First-principles data

When Ca₃Sc₃Sn₂TaO₁₄ (P321) (at a pressure of 12 GPa) is calculated with r²SCAN, the average volume per atom is 13 Å³/atom.
We ran PBEsol on V4Ni3 (P6/mmm) and found that its average volume per atom is 12 Å³/atom.
When MnNiTe (R3m) is calculated with SevenNet-0 (machine-learned potential), the average volume per atom is 17 Å³/atom.
When RhNiSi₃Ge (P2/m) is calculated with PBEsol, the average volume per atom is 15 Å³/atom.
When KLaTa₂O₆ (Fm-3m) is calculated with MACE-MPA-0 (machine-learned potential), the average volume per atom is 13 Å³/atom.
We ran r²SCAN on Ag₄In (R-3m) and found that its average volume per atom is 19 Å³/atom.
When SrCu₂GeSb₂ (P-3m1) (-1% isotropic strain within the (0001) plane) is calculated with PET-MAD-S 1.6 (machine-learned potential), the average volume per atom is 22 Å³/atom.
We ran PBEsol on Cd₄ZnSeTe₄ (I-4m2) and found that its average volume per atom is 32 Å³/atom.
We ran rVV10 on C11H15CuCl2N2O2 (P1) (at 2 GPa) (remark: doubtful: the cell isn't fully relaxed) and found that its average volume per atom is 9 Å³/atom.
We ran MACE-MPA-0 (machine-learned potential) on Rh (R-3m) and found that its average volume per atom is 14 Å³/atom. Measurements on Rh (Fm-3m) find a volume of 13.75 Å³/atom (diffraction).
We ran PET-OMAD-S (machine-learned potential) on NiAs-type BaO (P6₃/mmc) (at a pressure of 4 GPa) and found that its average volume per atom is 19 Å³/atom.
When Sc₄Ir₂Zn (R-3m) is calculated with PBEsol, the average volume per atom is 19 Å³/atom.
When WTi₄C₅ (R3m) is calculated with r²SCAN, the average volume per atom is 12 Å³/atom.
When Ag₇Zr₆F₃₁ (R-3) (ε_[11-20] = -0.5%, uniaxial) is calculated with PBEsol, the average volume per atom is 12 Å³/atom. Experiment gives unstrained Ag7Zr6F31 (R-3) a volume of 12.61 Å³/atom (diffraction).
When NbSbO₅ (P4/nmm) is calculated with r²SCAN, the average volume per atom is 14 Å³/atom.
We ran MACE-MPA-0 (machine-learned potential) on Ti₅Ge₃C (P6₃/mcm) and found that its average volume per atom is 14 Å³/atom.
When F (R-3m) (at a pressure of 8 GPa) is calculated with vdW-DF2, the average volume per atom is 11 Å³/atom.
We ran rigid-ion Morse (force field) on ZnGeO₃ ilmenite (-2.25% isotropic strain within the (11-20) plane) and found that its average volume per atom is 9 Å³/atom.
When C5H5Br2N (Pca21) (at 4.5 GPa) is calculated with HSE06+D3(BJ), the average volume per atom is 11 Å³/atom. Experiment gives C5H5Br2N (Pca21) at ambient pressure a volume of 13.58 Å³/atom (297 K, diffraction).
We ran PET-OMat-S (machine-learned potential) on TiAlO₃ (Pnma) (+3% isotropic strain within the (001) plane) and found that its average volume per atom is 10 Å³/atom.
When MgAu₂Ga (P6₃/mmc) (+1% isotropic strain within the (11-20) plane) is calculated with PBEsol, the average volume per atom is 18 Å³/atom. In the lab, unstrained MgAu2Ga (P63/mmc) shows a volume of 17.91 Å³/atom (297 K, diffraction).
We ran OFR2 on BaHfSn₂O₆ (P4mm) and found that its average volume per atom is 14 Å³/atom.
We ran r²SCAN on ZrNi2In5 (I4/mmm) and found that its average volume per atom is 19 Å³/atom.
When C₄H₈CuN₂O₄ (P2₁/c) (at a pressure of 2 GPa) is calculated with rVV10, the average volume per atom is 8 Å³/atom. Experimentally, C4H8CuN2O4 (P21/c) at ambient pressure has a volume of 8.43 Å³/atom (298 K, diffraction).
When Cs₂Rb₂HgSb₂ (R-3m) is calculated with HSE06, the average volume per atom is 54 Å³/atom.
We ran PBEsol on VPdAu (Pmmm) (ε_[001] = -1%, uniaxial) and found that its average volume per atom is 15 Å³/atom.
When In2CuTiS4 (Amm2) is calculated with MACE-MPA-0 (machine-learned potential), the average volume per atom is 24 Å³/atom.
We ran MACE-MPA-0 (machine-learned potential) on TaPtSi (Pnma) (+0.75% isotropic strain within the (001) plane) and found that its average volume per atom is 15 Å³/atom.
We ran PBEsol on Hf₃PdNi₂ (P4/mmm) and found that its average volume per atom is 16 Å³/atom.
We ran r²SCAN on Hf₇Rh₆ (R-3m) and found that its average volume per atom is 18 Å³/atom.
We ran PBEsol on InGaP2 (P3m1) and found that its average volume per atom is 23 Å³/atom.
When AgGaSe2 (Aem2) is calculated with MACE-MPA-0 (machine-learned potential), the average volume per atom is 26 Å³/atom. In the lab, AgGaSe2 (I-42d) shows a volume of 24.26 Å³/atom (diffraction).